Simulation summary

Formula; Space group; Case; Theory; Remark; Result; expt.
calcium nitride chloride(11-20); #194; d_slab = 3.6 Å; DFT-PBEsol; -; electron affinity 1.62 eV; -
Ti5 V8; #166; neutral vacant vanadium site (12-fold site), 52 atoms/cell; DFT-r2SCAN; -; "mean outward shift of the defect site's first shell of neighbours -0.102 Å; largest shift of a host atom 0.617 Å"; -
S1 Se7 Ta2 W2; #156; -; r²SCAN+D3(BJ); -; "lattice constant a 3.354 Å; lattice constant c 25.80 Å"; -
Ba2 Mg3 Pt2(1 1 0); #12; d_slab = 12.0 Å; DFT-r2SCAN; -; surface energy 0.79 J/m2; -
trinickel silicide; #221; Ir replacing Si, 1/8 substitution; TASK; -; density of states within about 0.4 eV of the Fermi level 0.850 states/eV per atom; -
Ag2 Ba1 Hf1 Se4; #23; -; PET-MAD-S 1.6 (machine-learned potential); -; bulk modulus 35 GPa; -
Mn6Ge2P; P-62m; (10-10) surface, 10.9 Å film; PBEsol+DMFT; -; "largest lasting moment of a d shell in the paramagnet 3.510 μB; largest instantaneous moment of a d shell 3.657 μB"; -
Al3 C3 Hf4 Nb2; #15; neutral interstitial Al, 24-site supercell, all Δμ = 0 relative to the elemental phases; DFT-PBEsol; doubtful; formation energy 1.07 eV; -
Cr1 V5 W4(1 0 1); #123; d_slab = 11.8 Å; optPBE-vdW; -; work function 4.11 eV; -
Al2 As1 In3 N4(11-20); #160; d_slab = 7.0 Å; DFT-r2SCAN; -; calculated smallest direct gap 0.509 eV; -
Cu1 Pt2(0001); #194; d_slab = 13.2 Å; PBEsol+SOC; -; work function 5.77 eV; -
wolframite-type magnesium molybdate; -; Sb replacing Mo, 1/4 substitution; DFT-HSE06; -; "calculated widest gap near the Fermi level 2.803 eV; calculated gap between filled and empty levels 0.520 eV; net spin moment of the cell 1 μB; largest spin moment on one atom 0.362 μB"; undoped MgMoO4 (C2/m): band gap = 4.97 eV (single crystal, optical absorption edge)
Ir2 Sb2 Ta1 Y1(0 1 0); #31; d_slab = 9.0 Å; DFT-HSE06; -; electron affinity 3.16 eV; -
Ba1 F8 Ra3; #221; -; DFT-HSE06; -; "density 6.267 g/cm³; mean distance to the nearest neighbour 2.726 Å; lattice constant a 6.352 Å; mean distance from Ra to its 8 nearest neighbours 2.763 Å; mean distance from Ba to its 8 nearest neighbours 2.714 Å"; -
Ag2 Au2 Ge1 Sb3; #123; -; PET-OMat-S (machine-learned potential); -; volume 23.2 Å³/atom; -
As5 I1 Te7; #1; -; r²SCAN+D3(BJ); -; "lattice constant a 3.986 Å; lattice constant b 7.544 Å; lattice constant c 13.92 Å"; -
In1 Sb1 Se3(1 0 0); #62; d_slab = 10.1 Å; HISS; -; calculated band gap 1.53 eV; bulk In1 Sb1 Se3 (Pnma): band gap = 0.92 eV (optical measurement)
Al3 Ir1 Ta2; #194; -; DFT-PBEsol; -; "elastic constant C33 359.9 GPa; elastic constant C44 120.9 GPa; Poisson's ratio (Hill average) 0.260; longitudinal speed of sound in a polycrystal 5.490 km/s; transverse speed of sound in a polycrystal 3.128 km/s; elastic Debye temperature 418.7 K"; -
Mg1 Sr5(10-10); #155; d_slab = 6.0 Å; vdW-DF-C09; -; density of states within about 0.2 eV of the Fermi level 0.789 states/eV per atom; -
Mg3Au2In4; C2/m; -; MS1; -; density of states within about 0.4 eV of the Fermi level 0.310 states/eV per atom; -
Hg2 Se2 Te5 Zn5; #1; Al replacing Hg (next to 4 Te), 1/4 substitution; DFT-HSE06; -; "calculated widest gap near the Fermi level 1.154 eV; calculated gap between filled and empty levels 0.000 eV"; -
Al1 As1 In1 Sb1(11-20); #156; d_slab = 4.3 Å; DFT-HSE06; -; calculated band gap 2.24 eV; -
Cr1 Mo3(1 1 0); #123; d_slab = 8.7 Å; HISS; -; density of states within about 0.2 eV of the Fermi level 0.530 states/eV per atom; -
Al1 Hf1 Nb1 O6; #102; N replacing O (site 1 of 3), dopant: N, 8.33%; r²SCAN+D3(BJ)-ATM; -; "net spin moment of the cell 1 μB; largest spin moment on one atom 0.692 μB"; -
Sc1 Sn1 Zn1; #62; neutral Zn-on-Sn antisite defect, 24 atoms/cell; DFT-PBEsol; -; density of states within about 0.4 eV of the Fermi level 0.547 states/eV per atom; -
Co1 Fe1 Ni1; -; (001)-oriented film, roughly 11 angstroms thick, using the ordered phase's crystallographic axes, outermost iron atoms replaced by aluminum; DFT-r2SCAN; doubtful; density of states within about 0.2 eV of the Fermi level 0.844 states/eV per atom; -
Lu2TiSiO7; Cm; S substituting for O (site 3 of 5), 1 in 21; vdW-DF-C09; doubtful: it includes the strain energy of another functional's geometry; substitution energy 3.52 eV; -
N4 Ti3 Zr5; #25; neutral H at an interstitial site, 36 atoms/cell; DFT-HSE06; -; density of states within about 0.4 eV of the Fermi level 0.364 states/eV per atom; -
Ba1 Ir1 Ni1 Si2; #119; Co replacing Ni, 1/5 substitution; OFR2; doubtful: it includes the strain energy of another functional's geometry; substitution energy -0.08 eV; -
As1 In2 Ti5; #69; -; DFT-HSE06; -; density of states within about 0.4 eV of the Fermi level 0.579 states/eV per atom; -
Hf1 Te6 Ti2; #162; nanosheet, thickness 1 layer; rVV10; doubtful; work function 4.93 eV; -
aluminum; #139; substitutional vanadium, 1/36 substitution; DFT-r2SCAN; -; substitution energy -0.60 eV; -